{"compound": "rutile-structured TiO2", "system": "epitaxial (111) film, 50% of the misfit to RuO2 accommodated elastically, space group C2/m, undistorted rutile axes with a ≤ b", "method": "DFT (PBEsol)", "remark": "not checked against measurements", "lattice parameter a [Å]": 4.566, "b-axis lattice constant [Å]": 4.566, "cell length c [Å]": 2.954, "cell volume per formula unit [Å^3]": 30.79, "largest departure of a unit-cell angle from 90° [deg]": 0.9}
{"compound": "wurtzite AlN with Ga on 16.7% of the cation sites and Y on 16.7% of the cation sites", "system": "stress-free, one quasi-random Al32Ga8Y8N48 cell", "method": "r2SCAN meta-GGA", "remark": "not checked against measurements", "lattice parameter a [Å]": 3.240, "c-axis length [Å]": 5.122}
{"compound": "Ruddlesden-Popper phase Ca2HfO4", "system": "stress-free, space group Pbca, the ideal Ruddlesden-Popper cell's axes a ≤ b", "method": "r2SCAN+rVV10", "lattice parameter a [Å]": 4.019, "b-axis lattice constant [Å]": 4.019, "cell length c [Å]": 11.803, "cell volume per formula unit [Å^3]": 95.29}
{"compound": "polar Pca2₁ phase of Hf0.5Zr0.5O2 with 3.12 cat.% Ba and compensating vacancies on 1.56% of O sites", "system": "(111) film, equibiaxial strain -3%, one SQS realization, cell contents Zr16Hf15BaO63", "method": "r2SCAN meta-GGA", "remark": "not checked against measurements", "lattice parameter a [Å]": 5.216, "b lattice parameter [Å]": 5.005, "c-axis length [Å]": 5.054}
{"compound": "cubic rocksalt (B1) ZnO with 25% calcium substitution on the cation sublattice", "system": "relaxed lattice parameters and positions (zero stress), one Zn36Ca12O48 SQS, no configurational averaging", "method": "r2SCAN meta-GGA", "remark": "not checked against measurements", "lattice parameter a [Å]": 4.406}
{"compound": "Na3Cu4S4", "space_group": "Pbam", "system": "c < a < b setting", "method": "r2SCAN meta-GGA", "lattice parameter a [Å]": 7.226, "b lattice parameter [Å]": 14.424, "unit cell dimension c [Å]": 3.708, "experimental value": "a = 7.163, b = 14.624, c = 3.771 Å (diffraction, on the paper's own axes)"}
{"compound": "polar orthorhombic (Pca21) ZrO2 with Ce on 12.5% of the cation sites, with the dopants filling adjacent cation planes in turn, normal to the polar phase's a axis", "system": "stress-free, Zr28Ce4O64 cell", "method": "r2SCAN meta-GGA", "lattice parameter a [Å]": 5.326, "b lattice parameter [Å]": 5.124, "c-axis length [Å]": 5.146}
{"compound": "AlB2", "space_group": "P6/mmm", "method": "r2SCAN meta-GGA", "lattice parameter a [Å]": 2.9937, "unit cell dimension c [Å]": 3.2691, "experimental value": "a = 3.005, c = 3.253 Å"}
{"compound": "anatase TiO2 with 1 Y for Ti and 1 interstitial Li in 8 formula units", "system": "lowest arrangement found, stress-free, space group P1, the ideal anatase cell's axes a ≤ b", "method": "r2SCAN+rVV10", "remark": "not checked against measurements; functionals give different space groups", "lattice parameter a [Å]": 3.791, "b-axis lattice constant [Å]": 3.873, "cell length c [Å]": 9.968, "cell volume per formula unit [Å^3]": 36.59, "largest departure of a unit-cell angle from 90° [deg]": 0.3}
{"compound": "AlN:B (4.17 cat%), layered hexagonal structure with the layers fixed flat", "system": "epitaxial constraint: wurtzite-phase (0001), biaxial strain -1%, single quasirandom configuration, Al46B2N48", "method": "DFT-LDA", "remark": "not checked against measurements", "lattice parameter a [Å]": 3.036, "c-axis length [Å]": 4.494}
{"compound": "the 180° domain wall on (11-20) in wurtzite Al0.833Gd0.167N", "system": "the armchair inversion boundary, one random arrangement of 240 sites", "method": "r2SCAN+rVV10", "unit-cell parameter a in the single-domain state [Å]": 3.229, "c (single domain) [Å]": 5.103}
{"compound": "polar orthorhombic (Pca21) Hf0.5Zr0.5O2 with C on 6.25% of the cation sites", "system": "stress-free, one quasi-random Hf15Zr15C2O64 cell", "method": "DFT (PBEsol)", "remark": "not checked against measurements", "lattice parameter a [Å]": 5.238, "b lattice parameter [Å]": 5.045, "c-axis length [Å]": 5.057}